{"compound": "hexagonal HCdOCl", "space_group": "P6₃mc, hexagonal", "system": "Br dopant on a Cl site, 1 out of 8", "method": "MS2", "remark": "doubtful: it includes the strain energy of another functional's geometry", "substitution energy E_sub [eV]": 0.39}
{"compound": "Zn5S2Se2Te", "space_group": "I-4m2", "system": "(100) surface, 4.0 Å film", "method": "GGA-PBE", "electron affinity χ [eV]": 3.41}
{"compound": "EuCuAs", "space_group": "P63/mmc", "system": "neutral Cu-on-As antisite, 24-atom cell", "method": "LDA", "remark": "doubtful", "electronic density of states near the Fermi level (within about 0.4 eV) [states/eV per atom]": 1.363, "electron spin polarization in an energy window around EF [%]": 72.89}
{"compound": "monoclinic ordered In₀.₈Ga₀.₂P", "space_group": "Cm, monoclinic", "system": "neutral In on the P site (site 1 of 5), 30-atom host supercell, chemical potentials taken from the elemental phases", "method": "r²SCAN", "formation enthalpy [eV]": 3.05}
{"compound": "rhombohedral AgCrTe₂", "space_group": "R3m, rhombohedral", "system": "neutral interstitial C atom, 28-atom host supercell, chemical potentials taken from the elemental phases", "method": "r²SCAN", "remark": "doubtful: it includes the strain energy of another functional's geometry", "formation enthalpy [eV]": 3.51}
{"compound": "cubic K₂SiF₆", "space_group": "Fm3̄m, cubic", "method": "r²SCAN", "computed bandgap energy [eV]": 8.12, "experiment": "optical gap = 9.6 eV (powder, 7.3 K, exciton peak in synchrotron VUV luminescence excitation spectrum)"}
{"compound": "orthorhombic ordered Al₀.₅Ga₀.₅N(100)", "space_group": "Pca2₁, orthorhombic", "system": "11.0 Å thick", "method": "GGA-PBE", "mean distance to the closest neighbouring atom [Å]": 1.865, "slab thickness between the outermost nuclei [Å]": 9.100, "shortest interatomic distance [Å]": 1.774}
{"compound": "trigonal ordered AlSe₀.₅S₀.₅", "space_group": "P3m1, trigonal", "system": "two-dimensional crystal, 1-layer-thick film", "method": "HSE06@PBE", "computed bandgap energy [eV]": 2.86}
{"compound": "NiAs-type NiBi(112̄0)", "system": "6.2 Å thick", "method": "GGA-PBE", "E_surf [J m⁻²]": 0.98}
{"compound": "orthorhombic LiInF₄", "space_group": "Pbcn, orthorhombic", "method": "SevenNet-0+D3(BJ) (machine-learned potential)", "atomic volume [A^3/atom]": 12.0, "experiment": "volume = 11.54 Å³/atom (diffraction)"}
{"compound": "HgMgS2", "space_group": "P4/mmm", "system": "(110) surface, 10.7 Å film", "method": "GGA-PBE", "workfunction [eV]": 4.87}
{"compound": "rhombohedral Si₂CGe(112̄0)", "space_group": "R3m, rhombohedral", "system": "5.3 Å thick", "method": "revPBE+D3(BJ)", "remark": "doubtful: it includes the strain energy of another functional's geometry", "E_surf [J m⁻²]": 1.60}
{"compound": "rhombohedral ordered Mg₀.₅Zn₀.₅O(112̄0)", "space_group": "R3̄m, rhombohedral", "system": "4.5 Å thick", "method": "GGA-PBEsol", "E_surf [J m⁻²]": 2.01}
{"compound": "monoclinic RuCoSi₂", "space_group": "P2₁, monoclinic", "method": "GGA-PBEsol", "atomic volume [A^3/atom]": 11.9}
{"compound": "trigonal Ga₃Al₃As₅Sb", "space_group": "P3m1, trigonal", "method": "r²SCAN", "computed HOMO-LUMO gap [eV]": 0.087}
{"compound": "monoclinic Si₇Ge₆Sn", "space_group": "Cm, monoclinic", "system": "B dopant on a Si site (site 6 of 7), 1 out of 21", "method": "r²SCAN", "remark": "doubtful: it includes the strain energy of another functional's geometry", "substitution energy E_sub [eV]": 0.93}
{"compound": "CaSi", "system": "(100)-oriented film, thickness of about 11 Å, with substitution of the outermost Ca by Ba", "method": "GGA-PBEsol", "mean distance to the closest neighbouring atom [Å]": 2.734, "z_max − z_min of the atomic positions [Å]": 9.652, "dNN between a substituted site and the rest of the film [Å]": 3.128}
{"compound": "Na3PSe4", "space_group": "P-421c", "system": "(100) surface, 11.1 Å film", "method": "GGA-PBE", "mean distance to the closest neighbouring atom [Å]": 2.515, "slab thickness between the outermost nuclei [Å]": 10.24, "shortest interatomic distance [Å]": 2.212}
{"compound": "wurtzite CdSe(112̄0)", "system": "10.8 Å thick", "method": "HSE06@PBE", "computed direct gap Eg,dir [eV]": 2.192, "experiment": "bulk CdSe (P63mc): band gap = 1.75 eV (298 K)"}
{"compound": "La₂O₂Bi₂SeS₃", "system": "two-dimensional crystal", "method": "r²SCAN", "remark": "doubtful", "electron affinity χ [eV]": 4.56}
{"compound": "monoclinic GeSi₂N₄", "space_group": "Pm, monoclinic", "system": "neutral Si vacancy (site 1 of 4), 28-atom host supercell, chemical potentials taken from the elemental phases", "method": "GGA-PBE", "formation enthalpy [eV]": 11.12}
{"compound": "monoclinic ZrSSe", "space_group": "C2/m, monoclinic", "system": "neutral S on the Se site, 36-atom host supercell, chemical potentials taken from the elemental phases", "method": "LDA", "remark": "doubtful: it includes the strain energy of another functional's geometry", "formation enthalpy [eV]": -0.52}
{"compound": "Cd3Hg3S3Te2Se", "space_group": "P31m", "method": "RPBE", "formation energy from the elements [eV/atom]": -0.41}
{"compound": "trigonal ordered WS₁.₂₅Te₀.₇₅", "space_group": "P3m1, trigonal", "method": "vdW-DF-cx", "computed HOMO-LUMO gap [eV]": 0.000}
{"compound": "Pt2Mo-type VNi₂(010)", "space_group": "Immm, orthorhombic", "system": "7.0 Å thick", "method": "GGA-PBEsol", "mean distance to the closest neighbouring atom [Å]": 2.448, "slab thickness between the outermost nuclei [Å]": 5.269, "shortest interatomic distance [Å]": 2.423}
{"compound": "trigonal Zn₃SSe₂(112̄0)", "space_group": "P3m1, trigonal", "system": "4.0 Å thick", "method": "HSE06@PBE", "computed bandgap energy [eV]": 3.55}
{"compound": "B20 NiSi", "space_group": "P213", "system": "(001) surface, 11.2 Å film", "method": "GGA-PBE", "density of states at the Fermi energy [states/eV per atom]": 0.323}
{"compound": "GaAl5As6", "space_group": "P3m1", "system": "neutral As vacancy (site 6 of 6), 36-atom cell", "method": "HSE", "computed HOMO-LUMO gap [eV]": 0.000}
{"compound": "orthorhombic Mg₇SiN₆", "space_group": "Ibam, orthorhombic", "method": "PBE0@PBE", "computed bandgap energy [eV]": 3.29}
{"compound": "orthorhombic Sr₂Ni₂SiGe", "space_group": "Pmm2, orthorhombic", "system": "neutral Ni vacancy (next to 1 Ge and 2 Si), simulation box of 24 atoms", "method": "GGA-PBE", "electronic density of states near the Fermi level (within about 0.4 eV) [states/eV per atom]": 0.775}
{"compound": "CoPdSi2", "space_group": "P21", "system": "(001) surface, 13.8 Å film", "method": "revPBE", "electronic density of states near the Fermi level (within about 0.2 eV) [states/eV per atom]": 0.445}
{"compound": "rhombohedral Ba₂PCl(112̄0)", "space_group": "R3̄m, rhombohedral", "system": "6.9 Å thick", "method": "r²SCAN", "computed bandgap energy [eV]": 0.85}